With PBEsol, we obtain for orthorhombic AuAg2In2 in Aea2 a N(E) within ~0.2 eV of EF of 0.416 states/eV per atom.

Calculations on B1 LaS with LDA yield a bulk modulus of 96 GPa. Measurements on it find a bulk modulus of 89 GPa (powder, synchrotron X-ray diffraction in a diamond anvil cell).

With PBE+U, we obtain for spinel MnRh2O4 a volume of 12 Å³ per atom.

With r²SCAN, we obtain for In5PAs4 in Cm a mean In-site bond distance (CN = 4) of 2.628 angstrom.

With HSE03, we obtain for tetragonal Ca2FeNbO6 in P4/mmm a net magnetization of 0.5 μB per atom.

Calculations on rhombohedral Cs6OBr4 in R-3c with SevenNet-0 (machine-learned potential) yield an E_f of -1.7 eV/atom.

With SevenNet-0 (machine-learned potential), we obtain for tetragonal SrAgSCl in P4/nmm a minimum optical phonon frequency ω_min at the Γ point (imaginary modes negative) of 25.27 cm⁻¹.

Calculations on B4N3P in Amm2 with PET-OMat-S (machine-learned potential) yield a Debye temperature ΘD from the average sound velocity of 1396 K.